(0001) Tc5Si3 surface (space group P6_3/mcm, no. 193) / DFT-r2SCAN / workfunction 4.20 eV
NaAuGa2Te4 (space group I-4, no. 82) / r2SCAN+rVV10 / volumetric mass density 5.75 g cm⁻³ / E_compound − E_competing phases 88 meV atom⁻¹ / crystal binding energy relative to isolated atoms 3.04 eV atom⁻¹
scandium monocarbide (space group Pmmn, no. 59) / DFT-r2SCAN / ρ_ph(300 K) along the best-conducting direction (r2SCAN) 51.16 μΩ·cm / ratio of the largest to the smallest principal resistivity calculated with r2SCAN 4.21 / phonon-limited resistivity at 77 K from the Ziman formula (r2SCAN) 5.26 μΩ·cm / temperature coefficient of the phonon-limited resistivity at 300 K in r2SCAN 0.457 % per K / Drude relaxation time at 300 K (r2SCAN) 8.5 fs / plasma energy ħω_p (r2SCAN) 2.66 eV
Ag2CdGeTe4 (space group I-4), (001) surface / r2SCAN+rVV10 (remark: may be polar) / E_surf 0.50 J/m2
BiNb3S6 (space group P6322) / DFT-HSE06 (remark: without spin-orbit coupling) / calculated band gap 0.29 eV
Zr4CN3 (space group P3m1), (10-10) surface / DFT-r2SCAN / E_surf 2.06 J/m2
KGa2F6 (space group Fm-3m, no. 225) / DFT-r2SCAN / atomic volume 14.2 Å³/atom
AcZrNbO6 (space group P2_1/c, no. 14) / PBE0 / calculated band gap 6.26 eV
UWO6 (space group R-3, no. 148) / r2SCANh / calculated E_g^dir 3.07 eV / volumetric mass density 7.32 g cm⁻³ / E_compound − E_competing phases 72 meV atom⁻¹
La2Si2As2P3H (space group P21) / Boltzmann equation in r2SCAN / ratio of coherence conductivity κ_c to total lattice thermal conductivity κ_L at 300 K (BTE with the r2SCAN functional) 4.40 % / κ_L,max/κ_L,min (r2SCAN, 300 K) 2.7 / κ_lat along the lowest-conductivity axis (T = 300 K, r²SCAN) 2.37 W m-1 K-1 / mean relative phonon linewidth at 300 K (r2SCAN) 0.9 % / average κ_L at 300 K (BTE, r2SCAN) 4.27 W m-1 K-1
RbPrSe4 (space group P4/nbm, no. 125) / DFT-HSE06 (remark: 4f levels left out) / calculated band gap 1.36 eV
Y3C12Sb2 (space group P-3m1, no. 164), spin-orbit: if heavy / the Boltzmann equation for a metal (r2SCAN, scaled by Ziman's formula, with PBEsol's spin-orbit correction) / phonon-limited resistivity at 77 K from the Ziman formula (r2SCAN, including any spin-orbit correction) 3.06 μΩ·cm
MoReOs6 (space group P-6m2, no. 187) / time-dependent LDA / TDDFT principal electron energy-loss peak position 30.0 eV
calcium silicon nitride (space group Pbca, no. 61) / DFT-HSE06 / calculated E_g^dir 4.86 eV [observed: optical gap 4.5 eV (at an unstated temperature, by diffuse reflectance)]
Sc2TiS5 (space group C2/m) / rev-vdW-DF2 / calculated E_g^dir 0.65 eV
Ag3CuZnBeSi2Se7S (space group P1, no. 1) / DFT-r2SCAN / volumetric mass density 5.20 g cm⁻³ / E_compound − E_competing phases 37 meV atom⁻¹ / crystal binding energy relative to isolated atoms 3.47 eV atom⁻¹
PbGeTe2 (space group R3m) / DFT-r2SCAN / high-frequency dielectric constant ε_∞ 31.27
K3OI (space group Pm-3m, no. 221), temperature: 900, bands: hse06, carriers: holes, doping: 19 / perturbation theory (r2SCAN) / AMSET input high-frequency relative permittivity 3.0
Zn3In8Sn3N14 (space group P2_1, no. 4) / r2SCAN+rVV10 / net spin moment 0.00 Bohr magnetons per atom
ZnFeGaO4 (space group Imma, no. 74) / r2SCAN+U / G 81 GPa / Young's modulus E 212 GPa
Al4GeO8 (space group P-4m2, no. 115) / DFT-r2SCAN / G 131 GPa / Young's modulus E 323 GPa
Na2PdH4 (space group P4/mmm, no. 123) / r2SCAN+rVV10 / G 17 GPa / Young's modulus E 42 GPa
(100) ScMgRhSn surface (space group F-43m, no. 216) / DFT-r2SCAN / workfunction 3.44 eV
(110) Cs2KGaOS2 surface (space group P2_1/c, no. 14) / DFT-r2SCAN / VBM depth below vacuum 3.81 eV
anatase-type SnO2 (space group I41/amd), temperature: 300 / Boltzmann equation in PET-MAD, on a structure that the potential relaxed and DFT didn't / orientationally averaged κ_ph at T = 300 K from the BTE with MLIP force constants 23.09 W m-1 K-1 / BTE-calculated κ_latt in the direction of easiest heat flow at 300 K (ML interatomic potential) 24.93 W m-1 K-1 / min. principal κ_L (300 K, BTE, MLIP) 19.42 W m-1 K-1 / max-to-min anisotropy ratio of the phonon thermal conductivity at 300 K from BTE calculations with a machine-learned force field 1.28 / κ_L,avg (300 K, isotopically pure, BTE, MLIP) 23.72 W m-1 K-1 / average phonon linewidth-to-frequency ratio at 300 K from the Boltzmann transport equation with a machine-learned interatomic potential 1.05 % [observed: SnO2 (P42/mnm): thermal conductivity 0.29 W/(cm K)]
SrAl2GeO6 (space group R-3, no. 148) / DFT-HSE06 / calculated E_g^dir 6.30 eV
zinc-blende beryllium selenide (space group F-43m, no. 216) / DFT-HSE06 / net spin moment 0.00 Bohr magnetons per atom
V4MoC4 (space group I4/m, no. 87) / DFT-r2SCAN / atomic volume 10.0 Å³/atom
TiSeI (space group P2_1/c, no. 14) / r2SCAN+rVV10 / formation energy from the elements -1.11 eV atom⁻¹
W4Mo2O15F3 (space group P-3m1) / DFT-PBEsol / atomic volume 14.2 Å³/atom
Mg2NTe (space group P6_3/mmc, no. 194) / DFT-r2SCAN / plasma energy along the a direction 6.91 eV / Drude plasma frequency for E ∥ b 6.91 eV / unscreened plasma frequency along c 0.15 eV
Hf2Al3C4 (space group P6_3/mmc, no. 194) / DFT-r2SCAN / volumetric mass density 7.65 g cm⁻³ / E_compound − E_competing phases 0 meV atom⁻¹ / crystal binding energy relative to isolated atoms 6.61 eV atom⁻¹ / density of states at the Fermi level 0.09 per eV per atom